Computed values

Formula	Symmetry	Case	Functional	Remark	Result	experimental value
cubic BaPtAs	-	-	PBE	-	average DOS within approximately ±0.4 eV of the Fermi level 0.438 states/eV per atom	-
WMo2ReSe8	P-6m2	(0001)-plane biaxial strain: +2%, cell clamped out of plane	PBE+D3(BJ)	doubtful: the average over energy may be far from the value at the Fermi level itself, and can even change the other way	average DOS within approximately ±0.4 eV of the Fermi level 0.264 states/eV per atom	-
ReTe2	Pa-3	-	revPBE	doubtful	average DOS within approximately ±0.4 eV of the Fermi level 1.020 states/eV per atom	-
Ti3Mo3C4Si2	P3m1	in the Ti3Ta3C4Si2 lattice	AM05	-	average DOS within approximately ±0.4 eV of the Fermi level 0.520 states/eV per atom	-
ThC12	Fm-3m	in the ThB12 lattice	PBEsol	-	average DOS within approximately ±0.4 eV of the Fermi level 0.324 states/eV per atom	-
Pt4SSe4Te3	P3m1	biaxially strained by -1.5% in the (0001) plane	PBE	doubtful: the average over energy may be far from the value at the Fermi level itself, and can even change the other way	average DOS within approximately ±0.4 eV of the Fermi level 0.332 states/eV per atom	-
Pb2SnNb3O9	P-3m1	biaxially strained by +0.8% in the (0001) plane	r2SCAN	-	average DOS within approximately ±0.4 eV of the Fermi level 0.354 states/eV per atom; total energy per atom referenced to zero strain 0.415 meV per atom; average in-plane stress (σ_xx + σ_yy)/2 (tensile > 0) 0.853 GPa	-
ScAuGe	P4/nmm	-	SCAN	-	average DOS within approximately ±0.4 eV of the Fermi level 0.483 states/eV per atom	-
TaCo	Pm-3m	-	LDA (VWN)	-	average DOS within approximately ±0.4 eV of the Fermi level 1.351 states/eV per atom; largest on-site spin moment 0.609 μB	-
Hf2Ag	Fmmm	-	LDA	-	average DOS within approximately ±0.4 eV of the Fermi level 0.511 states/eV per atom	-
Hf2WTiO8	Pm	biaxially strained by -2.4% in the (001) plane	r2SCAN	-	average DOS within approximately ±0.4 eV of the Fermi level 0.255 states/eV per atom; spin polarisation of the electronic states near the Fermi level 62.31 %; largest on-site spin moment 0.889 μB	-
Ta3FeS6	P6322	FM	r2SCAN	-	average DOS within approximately ±0.4 eV of the Fermi level 0.277 states/eV per atom; spin polarisation of the electronic states near the Fermi level 44.52 %; largest on-site spin moment 1.343 μB	-
Ti2ZrNbGe2Si6	C222	+0.8% biaxial strain in the (010) plane	PW91	-	average DOS within approximately ±0.4 eV of the Fermi level 0.295 states/eV per atom	-
Ba8Pb2AsP	Amm2	-	rSCAN	-	average DOS within approximately ±0.4 eV of the Fermi level 0.559 states/eV per atom	-
Pt2SSe3	P21/m	-	GFN1-xTB (tight binding)	doubtful: it relaxed to a cell whose proportions differ from the given one's by over 8%	average DOS within approximately ±0.4 eV of the Fermi level 0.139 states/eV per atom	-
FeO	I-4m2	-	MS2	-	average DOS within approximately ±0.4 eV of the Fermi level 0.352 states/eV per atom; largest on-site spin moment 3.016 μB	FeO (Fm-3m): ordered moment = 4.03 μB (for Fe, for the composition Fe₀.₉₉O, at 8 K, by neutron diffraction, on a powder)